First-principles data

## Sr3Cu2Sc2O5S2 (I4/mmm)
r2SCAN+rVV10 results
volumetric mass density: 4.89 g/cm³
cohesive energy per atom: 5.77 eV atom⁻¹

## KNi2Sn5As3 (R3m, #160)
r2SCAN meta-GGA results
net magnetic moment μ: 0.0 μB/atom

## Li2RhP (P6_3/mmc, #194)
r2SCAN meta-GGA results
volumetric mass density: 4.44 g/cm³
energy above the convex hull of competing phases: 108 meV atom⁻¹
cohesive energy per atom: 3.66 eV atom⁻¹
electronic density of states at the Fermi level N(EF): 0.52 per eV per atom

## RbSbSe2 (P-1, #2)
r2SCAN+rVV10 results
cell volume per atom: 32 Å^3/atom

## Cu2AlBS4 (Pmn2_1, #31)
r2SCAN+rVV10 results
volumetric mass density: 3.81 g/cm³
energy above the convex hull of competing phases: 28 meV atom⁻¹
cohesive energy per atom: 4.52 eV atom⁻¹

## V3B (Pm-3n)
r2SCAN meta-GGA results
formation energy: -0.1 eV atom⁻¹

## trigonal Li2ZrF6
r2SCAN+rVV10 results
cell volume per atom: 11 Å^3/atom
measured: volume 11.09 Å³/atom (diffraction)

## K2Ti2Sb2O (I4/mmm, #139)
r2SCAN meta-GGA results
cell volume per atom: 24 Å^3/atom